Within PET-OMAD-S+D3(BJ) (machine-learned potential), Al6 As3 P2 Sb1 (space group P31m) is found to have a cell volume per atom of 22 A^3/atom.
ordered PbTe₀.₂₅Se₀.₇₅ (space group Pm3̄m) was studied in GFN1-xTB (tight binding), where its cell volume per atom equals 27 A^3/atom.
alpha-cristobalite silicon(IV) oxide was studied in non-SCC DFTB (tight binding), where its cell volume per atom equals 14 A^3/atom. In experiments on it, the volume is 14.27 Å³/atom (296 K, diffraction).
rock-salt TiN (space group Fm-3m) was studied in DFT-PBEsol, where its cell volume per atom equals 9 A^3/atom. Measurements on it find a volume of 9.49 Å³/atom (diffraction).